Compound	Symmetry	Case	experiment	Method	Remark	Result
tetragonal NbCo2Si2	#139	-	-	vdW-DF3-opt2	-	mean atomic volume 13 A^3/atom
WMo2	Fd-3m	-	-	PBEsol+DMFT	-	largest lasting magnetic moment of any d shell in the paramagnetic regime 0.090 Bohr magnetons; max. d-shell μ_inst 1.741 Bohr magnetons; quasi-particle mass in units of the bare band mass 1.044
hexagonal lanthanum sesquioxide	#164	-	refractive index 2.03 (at 589 nm)	HSE06+BSE	doubtful	electron–hole binding energy of the lowest direct excitonic state 0.491 eV; refractive index n at 589 nm with electron-hole interaction 2.201
CaH4S2Br2	C2/m	-	-	B3LYP	-	mean atomic volume 26 A^3/atom
L12 PdNi3	-	-	-	HISS	-	mean atomic volume 13 A^3/atom
tetragonal Al4PAs2Sb	#111	-	-	r²SCAN	without LO-TO splitting	ω_max(Γ) 401 1/cm
hexagonal GaAgZr	#187	on the lattice of ZrAgAl	-	r2SCAN-L	-	DOS within ~0.2 eV of EF 0.664 states/eV per atom; Fermi velocity averaged over the Fermi surface 3.726 10⁵ m/s
rhombohedral W2CGe	#160	-	-	r²SCAN	-	ρλ perpendicular to the c-axis 8.306 10⁻¹⁶ Ω m²; bulk resistivity × MFP, c direction 11.02 10⁻¹⁶ Ω m²
VSnO2	R-3m	-	-	GGA-PBEsol	-	total magnetic moment per atom 0.5 μB/atom
tetragonal Sn2SrBaN4	#82	-0.5% uniaxial strain along [110]	-	HSE	-	computed lowest direct band-gap energy E_dir 2.283 eV
tetragonal Sn3AgSr	#107	-	-	r²SCAN	-	density ρ 6.510 g/cm³; avg. NN distance rNN 2.940 Å; unit-cell edge length a 4.979 Å; c-axis lattice parameter 11.35 Å; average first-shell bond length around the Sn site 2.921 Å
TaNb3Mo4	Pmmm	+0.8% uniaxial strain along [010]	-	HISS	-	computed band-gap energy 0.0 eV
MoAl5	P-62m	-	MoAl5 (R-3c): volume 15.47 Å³/atom (diffraction)	r²SCAN	-	mean atomic volume 15 A^3/atom
hexagonal Nb2CSb	#194	on the lattice of Hf2CSb	-	HSE	-	DOS within ~0.2 eV of EF 0.571 states/eV per atom
2H-tungsten(IV) sulfide	#194	+1% biaxial strain in the (0001) plane	unstrained WS2 (P63/mmc): volume 17.68 Å³/atom (diffraction)	PET-OMAD-S+D3(BJ) (machine-learned potential)	-	mean atomic volume 17 A^3/atom
hexagonal Zn3Pt2Sc	#191	-	-	GGA-PBEsol	-	lowest optical phonon frequency at Γ (imaginary shown as negative) 32.12 1/cm